Computed values

When V₂PdC (R3m) is calculated with PET-OMat-S (machine-learned potential), the stiffness matrix element C44 is 52.01 GPa, the Poisson's ratio (Voigt–Reuss–Hill average) is 0.312, the vL (polycrystal) is 6.250 km/s, the polycrystalline transverse sound velocity is 3.267 km/s and the elastic Debye temperature θD is 475.7 K. When NiCuTe (F-43m) is calculated with r²SCAN+rVV10, the N(E) within ~0.2 eV of EF is 0.500 states/eV per atom, the avg. Fermi velocity vF is 6.212 10⁵ m/s, the ħω_p (directional average) is 5.736 eV and the (ρλ)_avg over directions is 9.709 10⁻¹⁶ Ω m². When Ru₅Rh₃ (Amm2) is calculated with r²SCAN+SOC, the calculated band gap is 0.00 eV. We ran PET-MAD-S 1.6 (machine-learned potential) on Ru2Ge3 (P-4c2) (at 3 GPa) and found that its wavenumber of the lowest-lying optical phonon at the Brillouin zone centre (negative if imaginary) is 21.41 cm⁻¹. When V₂GaC (R3̄m) is calculated with PET-MAD-S 1.6 (machine-learned potential), the isotropic shear modulus μ (Hill approximation) is 103.4 GPa, the Hill-averaged Young's modulus is 252.1 GPa, the stiffness matrix element C11 is 281.0 GPa, the stiffness matrix element C12 is 47.75 GPa, the stiffness matrix element C13 is 102.6 GPa and the stiffness matrix element C33 is 283.2 GPa. We ran vdW-DF-C09 on CoAl₂ (Fm3̄m) and found that its ΔHf is -0.27 eV per atom. We ran DFT (PBEsol) on Sr4Sb2O (I4mm) (-1.2% biaxial strain in the (001) plane) (remark: without LO-TO splitting) and found that its highest-frequency Γ mode without LO–TO splitting is 310 cm⁻¹. When Ca₂OPo (P4/nmm) is calculated with HSE06 hybrid DFT, the calculated minimum direct energy gap is 2.577 eV, the isotropic shear modulus μ (Hill approximation) is 23.75 GPa, the Hill-averaged Young's modulus is 61.73 GPa, the stiffness matrix element C11 is 85.72 GPa, the stiffness matrix element C12 is 71.22 GPa and the stiffness matrix element C13 is 17.68 GPa. We ran DFT-LDA on Ti₃WPt₂ (P4/mmm) (remark: doubtful: it includes the strain energy of another functional's geometry) and found that its ΔHf is -0.64 eV per atom. We ran DFT (PBEsol) on CsKTeBr₄I₂ (I4̄m2) and found that its calculated band gap is 1.38 eV. We ran SevenNet-l3i5 (machine-learned potential) on Sn4SSe2Te (P4/mmm) and found that its ΔHf is -0.37 eV per atom. We ran DFT (PBEsol) on Rb₂CdF₆ (Fm3̄m) and found that its wavenumber of the lowest-lying optical phonon at the Brillouin zone centre (negative if imaginary) is 59.80 cm⁻¹. When Cr2Co (Fd-3m) (-1% biaxial strain in the (111) plane) is calculated with mBEEF, the atomic volume is 10.7 Å³/atom. When Hf5ZrO6 (P-6) is calculated with DFT (PBEsol), the ΔHf is -2.69 eV per atom. We ran MACE-MPA-0 (machine-learned potential) on Mo₂Co₃Ag (P6̄m2) and found that its ΔHf is 0.27 eV per atom. When Ca₃SiO₅ (P4̄3m) is calculated with r2SCAN meta-GGA, the atomic volume is 13.6 Å³/atom. Measurements on Ca3SiO5 (Cm) find a volume of 13.36 Å³/atom (diffraction).